compound  space group  system  functional  remark  result  measured
PtB3  P-6m2  -  GGA-PBEsol  -  cell volume per atom 8.8 Å^3/atom  -
RhNaSe2  R-3m  -  DD-RSH-CAM  -  computed energy gap 1.63 eV  -
CsGaGeBrCl5  P1  -  GGA-PBEsol  -  lowest optical phonon frequency at Γ (imaginary shown as negative) 29.25 cm-1; relative permittivity εr (electronic contribution, averaged over directions) 3.237; static refractive index n(0) averaged over directions 1.799  -
AlNaFr2F6  Fm-3m  -  mTASK  -  effective mass of electrons 0.43 m_e  -
Al6PtBa  P4/mmm  -  BLYP  -  DOS near EF (about ±0.2 eV) 0.313 states/eV per atom  -
GaBiTeO6  P312  -  GGA-PBEsol  -  cell volume per atom 12.9 Å^3/atom  -
YWN3  Ama2  -  r²SCAN  -  formation enthalpy -1.20 eV per atom  -
Cu3Rh2  R-3m  biaxial ε∥ = +0.5%, (0001) plane  r²SCAN  -  computed energy gap 0.00 eV  -
Ta2K3SbO9  P-3m1  -  GGA-PBEsol  -  effective mass of electrons 0.84 m_e  -
EuC2  I4/mmm  +2% biaxial strain in the (001) plane  GGA-PBEsol  -  magnetic moment 2.25 μ_B/atom  unstrained EuC2 (C2/c): saturation moment per atom = 2.233 μB (ceramic, 2.5 K, vibrating sample magnetometry up to 14 T)
Hf3N4  C2/m  biaxial ε∥ = -2.25%, (001) plane  r²SCAN  doubtful  relative permittivity εr (electronic contribution, averaged over directions) 8.761; static refractive index n(0) averaged over directions 2.960  -
ZnBe2PbSe4  Pm  -  PBEsol+D3(BJ)  -  computed energy gap 0.34 eV  -
LiLuOS  P4/nmm  -  optB88-vdW  -  cell volume per atom 15.2 Å^3/atom  -
CoNiSe2  R-3m  -  r²SCAN  -  magnetic moment 0.19 μ_B/atom  -
Bi2CaO4  C2/m  -  GGA-PBEsol  -  relative permittivity εr (electronic contribution, averaged over directions) 5.029; static refractive index n(0) averaged over directions 2.243  -
MgAgPtZn  F-43m  -  GGA-PBEsol  -  DOS near EF (about ±0.2 eV) 0.311 states/eV per atom; average vF 10.64 10⁵ m/s; VRH shear modulus G 28.75 GPa; Young's modulus (Voigt–Reuss–Hill average) 80.12 GPa; elastic tensor component C11 132.1 GPa; elastic tensor component C12 121.8 GPa  -
Cu2PtMg  P4/mmm  -  GGA-PBEsol  -  ρ0λ averaged over transport directions 13.68 10⁻¹⁶ Ω m²; bulk resistivity × MFP, basal plane 11.89 10⁻¹⁶ Ω m²; ρ0 × λ (∥ c) 19.55 10⁻¹⁶ Ω m²; Hill-averaged Poisson ratio 0.301; longitudinal sound velocity vl (polycrystalline) 4.741 km s⁻¹; transverse sound velocity vt of the polycrystalline aggregate 2.528 km s⁻¹  -
CdZnO2  I-42d  at 12 GPa  MS-PBEl  -  cell volume per atom 12.1 Å^3/atom  -
MgCN2  I-42d  -  GGA-PBEsol  -  computed Eg (direct) 4.342 eV  -
PtPd2Cd  Cmmm  -  HSE12s  -  DOS near EF (about ±0.4 eV) 0.521 states/eV per atom  -
ZnBeSi2P4  I-4  -  PET-OMat-S (machine-learned potential)  -  bulk modulus 87 GPa  -
MoWTaC3  R3  -  HSE  -  cell volume per atom 10.6 Å^3/atom  -
LaGa3Al  I4mm  -  PET-OMAD-S (machine-learned potential)  doubtful: it relaxed to a cell whose proportions differ from the given one's by over 8%  cell volume per atom 20.0 Å^3/atom  -
SrCaZn4Bi4  C2/m  -  HSE  -  DOS near EF (about ±0.4 eV) 0.050 states/eV per atom; highest phonon frequency at q = 0 for the cell used in the calculation 165.4 cm-1; ΔH_mix relative to CaZn2Bi2 (P-3m1) and SrZn2Bi2 (P-3m1) 2.834 meV/atom  -
rock-salt TaC  -  biaxial ε∥ = -0.5%, (110) plane  GGA-PBEsol  -  DOS near EF (about ±0.2 eV) 0.306 states/eV per atom; average vF 9.635 10⁵ m/s; strain energy Es 1.110 meV/atom; average in-plane normal stress (+ tensile, − compressive) -3.385 GPa  -
Sc2GeSe4  Fd-3m  -  GGA-PBEsol  -  effective mass of electrons 0.56 m_e  -
SnSr2O2Se2  C2/m  -  GGA-PBEsol  -  relative permittivity εr (electronic contribution, averaged over directions) 6.056; static refractive index n(0) averaged over directions 2.461  -
NbTaZr2O8F2  P2  biaxial ε∥ = +0.75%, (001) plane  GGA-PBEsol  -  cell volume per atom 13.3 Å^3/atom  -
AlTiO3  R-3  biaxial ε∥ = +0.5%, (0001) plane  HSE  doubtful: the cells may be in different spin or electronic states, so their differences needn't come from the stated change  maximum site-projected spin moment 0.860 μ_B  -
antiperovskite Co4N  -  -  SevenNet-0 (machine-learned potential)  -  cell volume per atom 10.3 Å^3/atom  -
Y2Mn3RuSi4  C222  -  GGA-PBEsol  doubtful: it relaxed to a cell whose proportions differ from the given one's by over 8%  cell volume per atom 15.5 Å^3/atom  -
W3Ti2C5  Amm2  -  r²SCAN  -  cell volume per atom 10.5 Å^3/atom  -